Computed values

Calculations on CaIr5 (#191) (cell parameters taken from CaCo5) with DFT (PBEsol) yield a density of electronic states g(E) within roughly 0.2 eV on either side of the Fermi level of 1.008 states/eV per atom.
With DFT (PBEsol), we obtain for La2SbSe (#227) ((001) in-plane biaxial strain of +2.4%) a cell volume per atom of 31.7 Å³ per atom.
Calculations on AlCrRh4Ga2 (#123) with DFT (PBEsol) yield a lattice parameter along the a axis of 4.220 Å, a unit cell dimension c of 5.974 Å, a density of 9.832 g/cm3, a mean NN distance of 2.580 Å, a shortest Al nearest-neighbour distance of 2.574 Å and a longest Al bond length in the first coordination shell of 2.574 Å.
With hybrid DFT (HSE06), we obtain for CsCrTe2 (R3m) (at 0.5 GPa) a total magnetic moment per atom of 0.75 Bohr magnetons per atom.
With r²SCAN+rVV10, we obtain for GeH3BCl5PSn (#11) (at 1 GPa) (remark: doubtful) a hole effective mass mh* harmonically averaged over directions of 2.254 m₀.
Calculations on Ti2Sb2TeSe (#44) (at 0.5 GPa) with DFT (r2SCAN) yield a longest Te bond length in the first coordination shell of 2.977 Å and a relative change in volume ΔV/V0 of -0.630 %.
With hybrid DFT (HSE06), we obtain for PdSnTeSe3 (P21) (+1% uniaxial strain along [010]) a computed energy band gap of 0.42 eV.
With DD-RSH-CAM, we obtain for CsScS2 (#194) a computed energy band gap of 3.30 eV.
Calculations on strontium iodide (#166) with PET-OMat-S+D3(BJ) (machine-learned potential) yield a bulk modulus B0 of 12 GPa.
With PET-OMat-S (machine-learned potential), we obtain for V2Ta4C3N3 (#156) (remark: without LO-TO splitting) a highest optical phonon frequency at Γ of 691 cm-1.
Calculations on Y5ZrZn6 (#71) with PET-MAD-S 1.6 (machine-learned potential) yield a Hill shear modulus of 29.66 GPa, an isotropic Young's modulus in the Voigt–Reuss–Hill (VRH) scheme of 77.45 GPa, a VRH Poisson's ratio of 0.306, a longitudinal sound velocity vl (polycrystalline) of 4.252 km/s, a transverse wave speed cT in a polycrystalline solid of 2.249 km/s and a ΘD (elastic) of 267.5 K.
With DFT (r2SCAN), we obtain for HgSbAs (P3m1) a density of electronic states g(E) within roughly 0.2 eV on either side of the Fermi level of 0.258 states/eV per atom, an average Fermi velocity of 7.959 10⁵ m/s, a Hill shear modulus of 10.42 GPa, an isotropic Young's modulus in the Voigt–Reuss–Hill (VRH) scheme of 25.46 GPa, an elastic constant C11 of 63.01 GPa and an elastic constant C12 of 11.04 GPa.
With r²SCAN-L, we obtain for Ca2Sb3AsP2 (#1) a computed minimum vertical band gap of 0.460 eV.
Calculations on Sb4MnSe8 (R-3m) (+0.8% biaxial strain in the (0001) plane) with DFT (r2SCAN) yield a cell volume per atom of 26.6 Å³ per atom.
With hybrid DFT (HSE06), we obtain for BeCu2GeS4 (I-4) (-1.5% biaxial strain in the (001) plane) a cell volume per atom of 17.1 Å³ per atom.
Calculations on Sc8HfP6 (#148) (at 1.5 GPa) with DFT-LDA yield a computed energy band gap of 0.00 eV.
Calculations on TlC4O2F2 (#2) (uniaxial strain ε = -1.5% along [010]) with DFT (r2SCAN) yield a cell volume per atom of 13.3 Å³ per atom. Experimentally, unstrained TlC4O2F2 (P-1) has a volume of 13.59 Å³/atom (293 K, diffraction).
Calculations on FePt2Pd6 (C2/m) (+3% shear strain between [001] and [010]) with PET-OMat-S (machine-learned potential) yield an E_strained − E_unstrained of 3.571 meV/atom and a shearing stress (τ) of 2.543 GPa.
With PET-OMat-S (machine-learned potential), we obtain for FeSiAl (#107) an elastic constant C44 of 135.5 GPa and a VRH Poisson's ratio of 0.234.
With HSE12s, we obtain for Nb2Mo5 (#139) a computed energy band gap of 0.00 eV.
With HSEsol, we obtain for PbSb2O6-type manganese antimonate a computed energy band gap of 2.25 eV. In experiments on MnSb2O6 (P321), the band gap is 1.78 eV (nanostructure, photoacoustic spectroscopy).
With DFT (PBEsol), we obtain for Cd4Zn2S3Te3 (#8) ((001) in-plane biaxial strain of +0.5%) an E_strained − E_unstrained of 0.329 meV/atom and an avg. in-plane stress (+ = tension) of 0.486 GPa.
With hybrid DFT (HSE06), we obtain for Hf2Ge (#140) ((110) in-plane biaxial strain of +1.6%, no out-of-plane cell relaxation) an E_strained − E_unstrained of 10.07 meV/atom and an avg. in-plane stress (+ = tension) of 4.945 GPa.
With hybrid DFT (HSE06), we obtain for Ti3Sn (Pm-3m) (-2.4% biaxial strain in the (110) plane) a density of electronic states g(E) within roughly 0.2 eV on either side of the Fermi level of 0.806 states/eV per atom, an E_strained − E_unstrained of 17.44 meV/atom and an avg. in-plane stress (+ = tension) of -6.684 GPa.